Simulation summary

beta-BeO by GGA-PBEsol -> energy relative to the wurtzite structure 19.12 meV/atom
AuBr, atomically thin sheet, biaxial strain ε∥ = -1% by PBE0@PBE -> calculated band gap 3.76 eV
GaInSb2 (P3m1) by GGA-PBE (remark: doubtful) -> density of states within about 0.2 eV of the Fermi level 0.022 states/eV per atom
B11 TiAg (P4/nmm) by r²SCAN -> density of states within about 0.2 eV of the Fermi level 0.417 states/eV per atom
Cd2CoGeO5 (P21) by PBE+U -> energy of formation -1.62 eV per atom
ZrTe2, atomically thin sheet, uniaxial strain of +0.5% parallel to the shortest primitive vector by DFT-LDA -> density of states within about 0.2 eV of the Fermi level 0.309 states/eV per atom, energy relative to the unstrained cell 0.233 meV/atom, uniaxial stress, positive in tension 0.228 N/m
ZrTi9Ge6 (Amm2), biaxially strained by -0.8% in the (010) plane by GGA-PBEsol -> calculated band gap 0.00 eV
Pt2Mo-type VNi2 (Immm) by DFT-LDA -> density of states within about 0.2 eV of the Fermi level 0.844 states/eV per atom, mean Fermi velocity 3.533 10⁵ m/s
MgSnS2 (P4/mmm) by PET-OMat-S (machine-learned potential) -> energy of formation -0.80 eV per atom
BaPbO2S (P4/mmm), at 1.5 gigapascals by PET-OMat-S (machine-learned potential) -> volume 20.2 Å³ per atom
HfSn3S8, sheet, -1% biaxial strain in its plane by DFT-LDA -> calculated smallest direct gap 0.759 eV
Ta4N5 (I4/m), biaxially strained by -2% in the (110) plane by GGA-PBEsol -> lattice constant c 4.177 Å, density 13.63 g/cm³, mean distance to the nearest neighbour 2.075 Å, shortest distance from N to its first shell of neighbours 2.057 Å, longest distance from N to its first shell of neighbours 2.219 Å, strain normal to the (110) plane 1.365 % [experiment: unstrained Ta4N5 (I4/m): a = 6.835, c = 4.272 Å]
Ge3Sn3N8 (R-3m) by revPBE -> mean electron mass 0.13 electron masses
Cs2ZrF4Br2 (P4/mmm) by RPBE -> calculated band gap 0.00 eV
211 MAX phase V2AlC, +2% biaxial strain in (0001), no Poisson relaxation by r²SCAN -> density of states within about 0.2 eV of the Fermi level 0.578 states/eV per atom, energy relative to the unstrained cell 11.68 meV/atom, mean in-plane stress, positive in tension 7.868 GPa
Ga8Te3Se3S2 (Pm) by SevenNet-l3i5+D3(BJ) (machine-learned potential) -> shear modulus (Hill average) 10.87 GPa, Young's modulus (Hill average) 28.42 GPa